Calculated properties

Task: estimate the PBE0@PBE result for monoclinic InAl$_2$N$_3$ (Cm).
Answer: theoretical band gap 3.47 eV

Task: estimate the HSE06@PBE result for wurtzite AlSb (P63mc) (+1.2% biaxial strain in the (11-20) plane).
Answer: theoretical band gap 1.46 eV
When unstrained AlSb (F-43m) is measured, the band gap is 1.58 eV (indirect).

Task: estimate the PBE result for CuPt-ordered In$_2$SbAs (+2.4% biaxial strain in the (0001) plane) (remark: doubtful: the gap is so narrow that the bands may be crossed or inverted).
Answer: theoretical band gap 0.05 eV
In experiments on InAs0.50Sb0.50 (alloy, zinc blende, F-43m), the band gap is 0.11 eV (film, 5 K, magneto-infrared transmission).

Q: What does PBE+D3 give for cubic SrSe (Fm$\bar{3}$m) (on the lattice of CaSe)?
A: The theoretical band gap is 2.03 eV.
When unstrained SrSe (phase not stated) is measured, the band gap is 3.81 eV (2 K, indirect, X-Γ).

Q: What does MS2 give for cubic KF (Fm$\bar{3}$m)?
A: The theoretical band gap is 6.62 eV.
In experiments on it, the band gap is 10.8 eV (rock salt, mostly low-temperature values).

Task: estimate the HSE06@PBE result for trigonal Se (P3$_1$21) (+4.5% biaxial strain in the (0001) plane).
Answer: theoretical band gap 1.44 eV
When unstrained Se (P3121) is measured, the band gap is 1.85 eV (300 K).

Q: What does HSE06 give for ScAl3O6 (P-3m1) (-3% biaxial strain in the (0001) plane, other dimensions held)?
A: The theoretical band gap is 6.00 eV.

Q: What does r2SCAN give for rhombohedral AgBiS$_2$ (R$\bar{3}$m)?
A: The theoretical band gap is 0.70 eV.
In the lab, AgBiS2 (cubic distorted rocksalt, Fm-3m) shows an optical gap of 0.9 eV (bulk).